DFT results

Crystal	Symmetry	System	Theory	Calculated smallest direct gap [eV]	experiment
cadmium metasilicate	Pmn2_1	fixed ZnSiO3 cell	HSE06	3.243	unstrained CdSiO3 (P21/c): band gap 5.1 eV (powder, 10 K, synchrotron UV-VUV luminescence excitation edge)
cubic Ca3NAs	-	-	GLLB-SC	2.250	-
ZnMg7O8	P2/m	sheared by +3.6% between the [100] and [010] axes	LDA	3.865	-
GaAl2P2As	P3m1	-	PBE0@PBE	3.037	-
wurtzite aluminium antimonide	-	-	HSE06@PBE	1.511	AlSb (phase not stated): smallest direct gap 2.3 eV (298 K, at zone centre)
ZrLa2CaO6	P2_1/c	-	HSE06@PBE	5.201	-
cristobalite-type germanium oxide	P4_12_12	-	SCAN	3.519	GeO2 (rutile, P42/mnm): band gap 4.6 eV
AgLiSe	F-43m	fixed LiAgS cell	PBE	0.374	-